compound  space group  functional  remark  bulk modulus B0 [GPa]  experiment
rhombohedral BaSrTi2O6  R3m  rigid-ion Morse (force field)  doubtful  165  -
rhombohedral Zr6Fe7  R-3m  DFT (PBEsol)  -  138  -
monoclinic Ga8Al4AsPSb10  Cm  PET-OMAD-S (machine-learned potential)  -  52  -
orthorhombic Mo2RhCo  Pmmm  HSE06 hybrid DFT  -  295  -
orthorhombic VMo3  Immm  DFT (PBEsol)  -  262  -
stannite-type Cu2ZnSnS4  -  DFT (PBEsol)  -  80  Cu2ZnSnS4 (ordered kesterite, I-4): bulk modulus 74 GPa (300 K, high-pressure powder XRD)
TiNi2Al5  I4/mmm  MEAM (force field)  doubtful: it relaxed to a cell whose proportions differ from the given one's by over 8%  137  -
orthorhombic AsNF2  Cmc21  HSE06+D3  -  15  -
PbGe3Te12  I4/mmm  PET-MAD-S 1.6 (machine-learned potential)  -  47  -
Nb3Cr  C2/m  r2SCAN meta-GGA  -  187  -
orthorhombic Rb2Cu2HfTe4  C222  PET-OMat-S (machine-learned potential)  -  21  -
rhombohedral KAlC2O6  R-3  DFT (PBEsol)  -  65  -
hexagonal Ba5Ga2Al3Sn  P-6m2  HSE12  -  34  -
cubic KTlLiRhF6  F-43m  SevenNet-0 (machine-learned potential)  -  44  -
CdZn2HgTe4  I-4  SevenNet-l3i5 (machine-learned potential)  -  39  -
orthorhombic BaPd2Zn2  Fmmm  DFT (PBEsol)  -  64  -